First-principles data

According to r²SCAN, against HSE06's band edges, C at an interstitial site (C(i)) in In4GeS4 (space group Pa-3, No. 205) has a donor ionization energy of 0.98 eV and a depth ΔE of the deepest defect level from the closer of Ec and Ev of 0.98 eV.
At the hybrid DFT (HSE06) level, In3AgAs2Se2 (space group P-4m2, No. 115) shows a theoretical bandgap energy of 0.47 eV.
According to r²SCAN+U, scaled to measurement, CsMgCl3 (space group P63/mmc) has a photoluminescence (PL) emission energy of divalent manganese from r2SCAN with a Hubbard U correction of 1.83 eV.
According to RPBE, Au3Yb (space group Pmmn, No. 59) (remark: relaxed again to a b axis 7% longer than its try's) has a RPBE ΔE_ads(*O) of 0.90 eV.
At the r²SCAN+rVV10, against HSE06's band edges level, H at an interstitial site (H(i)) in PdSr3As2 (space group Pnma, No. 62) shows a formation energy of interstitial H⁺ with the Fermi level at the valence band maximum of 1.07 eV.
According to DFT (r2SCAN), Na5P3O10·6H2O (space group P-1, No. 2) has a V/N of 10.4 Å^3/atom.
At the DFT (r2SCAN) level, Nb24YLa7O72 (space group P1, No. 1) shows a net magnetization of 0.00 μB/atom.
At the r²SCAN+rVV10 level, H6O2HfF6 (space group P-1, No. 2) (NM calculation) shows a crystallographic density Dx of 3.61 g cm⁻³ and an E_coh per atom of 4.37 eV/atom.
According to DFT (r2SCAN), B2 CdY has a V/N of 26.1 Å^3/atom. In experiments on it, the volume is 25.72 Å³/atom (diffraction).
At the r²SCAN0 level, Y8Si7O28N (space group Cm, No. 8) shows a ΔHf of -3.30 eV/atom.
According to r²SCAN+rVV10, a neutral Se vacancy in La3BiSe6 (space group Pnnm) (Se-rich) has a ΔEf of 2.57 eV.
According to r²SCAN+rVV10, the (10-10) surface of Th2Mg3Cd (space group P63/mmc) has an electron work function of 3.43 eV.
According to HSEsol, In8Ag8PTe7Se8 (space group C2, No. 5) has a theoretical bandgap energy of 0.00 eV.
According to RPBE, the (210) surface plane of TaHfGe (space group Pnma, No. 62) has a RPBE ΔE_ads(*H) of -1.10 eV, a RPBE ΔE_ads(*N) of -2.29 eV and a difference in energy of adsorption (H minus N) at the GGA-RPBE level of 1.189 eV.
According to hybrid DFT (HSE06), ThAs2 (thorium diarsenide) (space group Pnma, No. 62) has a theoretical bandgap energy of 0.00 eV.
According to r²SCAN+rVV10, ordered HgSe0.8S0.2 (space group R3m, No. 160) has an equilibrium crystal shape (ECS) elongation of 1.01, a flatness of the minimum-surface-energy crystal shape of 1, a surface area fraction of the dominant form on the equilibrium crystal shape of 50 %, a surface energy weighted by Wulff facet area fractions of 0.32 J m⁻², an E_f of a 5 nm nanoparticle of -0.146 eV/atom and a sphericity of the Wulff shape of 0.91.
At the r²SCAN+rVV10 level, SnCsSe3 (space group P-1, No. 2) shows a theoretical lowest direct bandgap of 1.58 eV.
According to r²SCAN+U, VMg5O6 (space group C2/m, No. 12) has an incompressibility of 170 GPa.
At the DFT (r2SCAN) level, the (112) surface plane of Au2Cu8Si (space group C2/m, No. 12) shows an electron work function of 4.92 eV.
At the r²SCAN+U level, kagome-staircase nickel orthovanadate shows a V/N of 10.7 Å^3/atom. When it is measured, the volume is 10.74 Å³/atom (diffraction).
According to r²SCAN, from the elastic constants, Ga15Ir24La8As (space group Cmm2, No. 35) has a longitudinal sound velocity vl (polycrystalline average) of 4.78 km s⁻¹, a shear-wave speed in the polycrystal of 2.62 km s⁻¹ and a Debye temperature θD calculated from elastic constants of 334 K.
At the DFT (r2SCAN) level, the (221) surface of Au2S (space group Pn-3m) shows a γ_surf of 0.56 J m⁻².
At the DFT (r2SCAN) level, Nb2Sn3CdO9 (space group Cm, No. 8) shows a V/N of 15.5 Å^3/atom.
At the r²SCAN+rVV10 level, the (114) surface of KAgSn3 (space group I4mm) shows a γ_surf of 0.60 J m⁻².
At the DFT (r2SCAN) level, La16RuO16Se3S8 (space group Cm) shows a V/N of 20.6 Å^3/atom.
According to DFT (r2SCAN), interstitial H in TaMoBe4 (space group P-3m1) has a binding energy of a single interstitial H atom of -0.08 eV, an excess volume of the cell with one added H atom over the pristine cell of 2.5 Å3 and a change in total magnetization of the cell upon insertion of one H atom of 0.00 μB.
According to r²SCANh, ScIrO4 (space group P21/c) has a V/N of 11.1 Å^3/atom.
According to an optimally tuned hybrid (PBE-based, with a spin-orbit correction), chalcopyrite copper aluminum diselenide (space group I-42d, No. 122) has a theoretical smallest vertical gap minus fundamental gap at the optimally tuned hybrid level of 0.00 eV.
According to DFT (r2SCAN), PdV3 (space group Fm-3m, No. 225) has an incompressibility of 141 GPa.
At the r²SCAN+U+rVV10 level, Cu2VO5 (space group P21/c) shows a highest magnetic moment on any atom of 0.65 μB, a net magnetization of 0.00 T and an energy by which FM order is favored over the best competing order of -7 meV per magnetic atom.
At the r²SCAN+rVV10 level, Ta4Bi5NaO18 (space group Cm, No. 8) shows a crystallographic density Dx of 9.32 g cm⁻³, an E_compound − E_competing phases of -6 meV/atom and an E_coh per atom of 5.89 eV/atom.
At the the study of a defect (r²SCAN, against HSE06's band edges) level, a Mn dopant on a Sn site (MnSn) in ilmenite-type magnesium metastannate shows a formation energy of the defect with the Fermi level at mid-gap, under growth conditions that favour it of 0.40 eV.